{"formula": "KAuI2", "sg": "P63/mmc", "xc": "HSE06", "remark": "without LO-TO splitting", "highest zone-center phonon [cm⁻¹]": 206}
{"formula": "HfInNZr", "sg": "P3̄m1", "xc": "PBEsol", "density of states within about 0.2 eV of the Fermi level [states/eV per atom]": 0.378, "shear modulus (Hill average) [GPa]": 90.65, "Young's modulus (Hill average) [GPa]": 226.6, "elastic constant C11 [GPa]": 268.4, "elastic constant C12 [GPa]": 77.06, "elastic constant C13 [GPa]": 105.3}
{"formula": "C₅GeSi₄", "sg": "I4̄", "case": "on the lattice of SnSi4C5", "xc": "HSE06", "theoretical band gap [eV]": 2.4}
{"formula": "SrHfPdAs2", "sg": "I-4m2", "xc": "vdW-DF2", "remark": "doubtful: the gap is so narrow that the bands may be crossed or inverted", "theoretical smallest direct gap [eV]": 0.057}
{"formula": "β-vanadium(V) oxide", "case": "-1.2% biaxial strain in the (001) plane", "xc": "PET-OMAD-S+D3(BJ) (machine-learned potential)", "volume [Å³ per atom]": 11, "measured": "unstrained V2O5 (Pmmn): volume 12.65 Å³/atom (diffraction)"}
{"formula": "GaRu₂Y₃", "sg": "P4/mmm", "xc": "LDA", "density of states within about 0.2 eV of the Fermi level [states/eV per atom]": 0.523}
{"formula": "GaAlB2As4", "sg": "Amm2", "xc": "SevenNet-l3i5 (machine-learned potential)", "shear modulus (Hill average) [GPa]": 35.68, "Young's modulus (Hill average) [GPa]": 88.89, "Poisson's ratio (Hill average)": 0.246, "Vickers hardness (empirical estimate) [GPa]": 5.388, "longitudinal speed of sound in a polycrystal [km/s]": 4.673, "transverse speed of sound in a polycrystal [km/s]": 2.714}
{"formula": "Al₃As₂N", "sg": "I4̄m2", "xc": "PBEsol on HSE06 bands with spin–orbit coupling", "hole mobility at 300 K (in the basal plane) [cm²/(V s)]": 293.2, "hole mobility at 300 K (along c) [cm²/(V s)]": 108.5, "hole mobility at 300 K (along the stress) [cm²/(V s)]": 293.2, "hole mobility at 300 K (across the stress, on average) [cm²/(V s)]": 200.8}